Computed values

When Mo2Ta2TiMgO12 [Cmmm] is calculated with r²SCAN+rVV10, the volume is 11 Å³/atom.

When MoTeO6 [P321] is calculated with r²SCAN+U, the volume is 14 Å³/atom.

Measurements on SrBi6O20P4 (P-1) find a volume of 13.59 Å³/atom (293 K, diffraction). We ran r2SCAN on SrBi6O20P4 [P-1] and found that its volume is 14 Å³/atom.

As measured, SrO (Fm-3m) has a volume of 17.18 Å³/atom (diffraction). When strontium monoxide (SrO) [P63/mmc] is calculated with r2SCAN, the volume is 17 Å³/atom.

When YLu2Ba3Li2NaO9 [C2221] is calculated with r²SCAN+rVV10, the volume is 14 Å³/atom.

We ran r2SCAN on AgCu4Zr [F-43m] and found that its volume is 14 Å³/atom.

We ran r²SCAN+rVV10 on Bi8Pd3Rh [R-3] and found that its volume is 25 Å³/atom.

We ran r2SCAN on Hf2NiS4 [P-1] and found that its volume is 19 Å³/atom.

When KPt4Zn2 [P4/mmm] is calculated with r2SCAN, the volume is 20 Å³/atom.

When Zr3Sr6O10S2 [P21/c] is calculated with r2SCAN, the volume is 17 Å³/atom.

We ran r2SCAN on InNi4Y [P63mc] and found that its volume is 14 Å³/atom.

When In2Ca5O6 [R-3m] is calculated with r2SCAN, the volume is 15 Å³/atom.

When MoNb5Te4 [Cmmm] is calculated with r²SCAN+rVV10, the volume is 22 Å³/atom.

When MoYCaLiO6 [Pc] is calculated with r2SCAN, the volume is 11 Å³/atom.

When Cu2Ca8O9 [C2/m] is calculated with r2SCAN, the volume is 14 Å³/atom.

When Co2MnSi2 [P-3m1] is calculated with r2SCAN, the volume is 12 Å³/atom.